DFT results

With r2SCAN+D3(BJ)-ATM, we obtain for orthorhombic ZrSnHf2Si4O16 [Immm, no. 71] (biaxial ε∥ = -3.6%, (001) plane) a volume of 9.6 Å³ per atom.

With DFT (PBE), we obtain for monoclinic TlTi5Se8 [C2/m, no. 12] a volume of 21.6 Å³ per atom. Experimentally, it has a volume of 21.22 Å³/atom (diffraction).

With PBE+D3(BJ), we obtain for monoclinic In8TeSSe6 [Cm, no. 8] (biaxial ε∥ = -0.8%, (100) plane) a volume of 29.4 Å³ per atom.

With PET-OMat-S (machine-learned potential), we obtain for hexagonal Ba3Sr3Mn2N6 [P-6, no. 174] (biaxial ε∥ = +1.5%, (0001) plane) a volume of 22.5 Å³ per atom.